Calculated properties

crystal	space group	system	theory	remark	result	measured
chromium monoboride	Cmcm	(130) surface plane	DFT (r2SCAN)	-	surface energy 3.23 J/m2	-
YHfN₂	I4₁/amd	-	DFT (r2SCAN)	-	theoretical band gap 0.00 eV	-
LiCu₅Pt₆O₁₂	P2/m	-	DFT (r2SCAN)	-	volume 11.8 Å³/atom	-
PbMgTeO₆	P321	-	hybrid DFT (HSE06)	-	theoretical band gap 2.12 eV	-
AgSbO3	Pnn2	-	DFT (r2SCAN)	-	theoretical least direct gap 1.09 eV	AgSbO3 (Fd-3m): band gap = 2.3 eV (powder, spectroscopic ellipsometry)
Cr2Si	I4/mcm	(321) surface	DFT (r2SCAN)	-	surface energy 1.90 J/m2	-
Nb4Os4SnSb3	P-43m	-	DFT (r2SCAN)	-	formation energy -0.32 eV/atom	-
ZnScAlO₄	P2/m	-	DFT (r2SCAN)	-	theoretical band gap 3.90 eV	-
LiZn₂InSeS₃	Pmn2₁	-	r2SCAN+rVV10	-	formation energy -1.01 eV/atom	-
Sc₇ZrV₇O₂₉(CO₃)	Cm	-	hybrid DFT (HSE06)	-	formation energy -2.91 eV/atom	-
BaNd₅Te₈	I-4	-	r2SCAN+rVV10	4f moments left out	magnetic moment 0.00 μB/atom	-
Ni2PtP	Cmcm	-	DFT-LDA	-	theoretical band gap 0.00 eV	-
Ta₇Ni₁₈Pd₃	P2₁/m	(001) surface plane	RPBE	-	adsorption energy of C by RPBE 3.45 eV; adsorption energy of O by RPBE -0.52 eV; adsorption energy of C less that of O by RPBE 3.97 eV	-
Ce₂Y₂UO₁₀	R-3m	(01-15) surface plane	DFT (r2SCAN)	-	surface energy 0.87 J/m2	-
ScCoSi	P4/nmm	(001) surface	RPBE	on (001), next to Co, Sc and Si	energy of N2's fragments side by side in RPBE -1.36 eV	-
Mg2Zn5O7	P21	(10-1) surface	RPBE	-	adsorption energy of H by RPBE 0.35 eV	-